Compound & Space group & System & expt. & Theory & Remark & Result \\
\hline
orthorhombic Al3P2N & Cmc2_1 & - & - & DFT-PBEsol & doubtful & average electron effective mass 0.35 m_e \\
YP & Fm-3m & - & volume = 22.69 Å³/atom (diffraction) & DFT-PBE & - & volume 22.7 Å^3/atom \\
CsCl-type ruthenium monoaluminide & - & - & volume = 13.39 Å³/atom (diffraction) & DFT-PBEsol & - & volume 13.2 Å^3/atom \\
Pd & Fm-3m & - & - & DFT-r2SCAN & - & electron-phonon coupling strength λ 0.391; electronic mean free path at T = 300 K 7.831 nm \\
cubic BiIn2 & Fm-3m & - & - & DFT (LDA) & - & DOS near EF (about ±0.2 eV) 0.662 states/eV per atom; mean Fermi velocity ⟨vF⟩ 5.871 10⁵ m/s \\
zinc-blende cadmium(II) telluride & F-43m & (001) biaxial strain, ε = +1.5% & unstrained CdTe (F-43m): thermal conductivity = 0.06 W/(cm K) (298 K, approximate value); unstrained CdTe (cubic, F-43m): thermal conductivity = 6.3 W/(m K) (300 K) & PET-OMAD-S (machine-learned potential) & - & average lattice thermal conductivity at 300 K 6.666 W/m·K; κL (⊥ c, 300 K) 6.729 W/m·K; lattice thermal conductivity κL along c at 300 K 6.541 W/m·K; orientation-averaged phonon thermal conductivity at 300 K for isotopically pure material 6.813 W/m·K \\
cubic Ca3AsCl3 & Pm-3m & in the Ca3PCl3 lattice & - & DFT-PBEsol & - & isotropic shear modulus μ (Hill approximation) 29.07 GPa; Young's modulus E in the Hill approximation 72.40 GPa; second-order elastic constant C11 114.0 GPa; second-order elastic constant C12 14.05 GPa; second-order elastic constant C44 19.90 GPa \\
half-Heusler HfNiSn & F-43m & - & band gap = 0.49 eV (roughly, above 200 K, from the activation of conduction, on a single crystal) & DFT-HSE06 & - & calculated band gap Eg 0.49 eV \\
hexagonal Hf3AlB8 & P6/mmm & - & - & PET-OMAD-S (machine-learned potential) & - & bulk elastic modulus 228 GPa \\
zinc-blende beryllium monosulfide & F-43m & +3% strain along [111], no Poisson relaxation & - & DFT-PBEsol & - & mean nearest-neighbour distance 2.107 angstrom; d_min(S–first shell) 2.107 angstrom; distance from sulfur to the furthest atom in its first coordination sphere 2.141 angstrom \\
cubic dimagnesium silicide & Fm-3m & under uniaxial strain of +0.8% in the [111] direction & unstrained Mg2Si (Fm-3m): volume = 21.22 Å³/atom (diffraction) & WC & - & volume 21.3 Å^3/atom \\
B2 ScAg & Pm-3m & - & - & DFT (LDA) & - & bulk elastic modulus 102 GPa \\
cubic Cs2AgAsBr6 & Fm-3m & - & - & PET-OMAD-S (machine-learned potential) & - & isotropic shear modulus μ (Hill approximation) 10.09 GPa; Young's modulus E in the Hill approximation 26.91 GPa; second-order elastic constant C11 44.05 GPa; second-order elastic constant C12 18.34 GPa; second-order elastic constant C44 8.58 GPa; Voigt-Reuss-Hill Poisson ratio ν_VRH 0.333 \\
MgZnTe2 & R3m & - & - & DFT-PBEsol & - & bulk elastic modulus 42 GPa \\
tetragonal ordered Si0.5Ge0.25Sn0.25 & P-4m2 & (001) biaxial strain, ε = -0.5% & - & DFT-r2SCAN & - & calculated direct band gap 0.493 eV \\
cubic PtCu3 & Pm-3m & - & formation enthalpy = -43.2 kJ/mol & DFT-r2SCAN & doubtful: it includes the strain energy of another functional's geometry & E_f -0.15 eV atom⁻¹ \\
TiNbMoC2 & R3m & - & - & DFT-r2SCAN & - & E_f -0.64 eV atom⁻¹ \\
hexagonal W2MoN3 & P-6m2 & - & - & DFT-r2SCAN & - & volume 10.2 Å^3/atom \\
orthorhombic HAlO2 & Pmn2_1 & (001) biaxial strain, ε = +3% & HAlO2 (Pmn21): a = 2.832, b = 4.224, c = 4.713 Å (diffraction, on the paper's own axes); unstrained HAlO2 (δ, Pmn21): density = 3.533 g/cm³ & DFT-PBEsol & - & lattice constant a 2.922 angstrom; unit-cell parameter b 4.309 angstrom; c-axis lattice parameter 4.642 angstrom; density 3.409 g/cm3; mean nearest-neighbour distance 1.369 angstrom; d_min(Al–first shell) 1.874 angstrom \\
hexagonal boron nitride & P-6m2 & (0001) biaxial strain, ε = -1.5% & - & rev-vdW-DF2 & - & average electron effective mass 0.80 m_e \\
Cu & Fm-3m & -2.25% biaxial strain in the (001) plane, other dimensions held & unstrained Cu (Fm-3m): plasma energy = 8.76 eV (Drude fit to optical data), plasma energy = 8.8 eV (Drude fit to optical data), plasma energy = 8.4 eV (300 K, infrared Drude fit) & DFT-PBEsol & - & DOS near EF (about ±0.2 eV) 0.290 states/eV per atom; mean Fermi velocity ⟨vF⟩ 11.01 10⁵ m/s; direction-averaged ωp 9.308 eV; basal-plane Drude plasma energy ħω_p 9.302 eV; ωp ∥ c 9.319 eV; bulk resistivity × MFP, directional mean 6.299 10⁻¹⁶ Ω m² \\
trigonal ordered Mg0.5Zn0.5Se & P3m1 & - & - & DFT-PBEsol & - & hole eff. mass (directional harmonic avg.) 0.334 m_e; isotropic shear modulus μ (Hill approximation) 18.98 GPa; Young's modulus E in the Hill approximation 51.08 GPa; second-order elastic constant C11 82.34 GPa; second-order elastic constant C12 43.81 GPa \\
Ti2NbCN2 & I4/mmm & on the lattice of Ti2VCN2 & - & DFT-r2SCAN & - & DOS near EF (about ±0.2 eV) 0.299 states/eV per atom; direction-averaged ωp 6.862 eV; basal-plane Drude plasma energy ħω_p 7.939 eV; ωp ∥ c 3.900 eV; bulk resistivity × MFP, directional mean 8.159 10⁻¹⁶ Ω m²; product of resistivity and electron mean free path in the ab plane 6.198 10⁻¹⁶ Ω m² \\
rutile-type ruthenia & - & - & volume = 10.46 Å³/atom (diffraction) & DFT-PBE & - & volume 10.6 Å^3/atom \\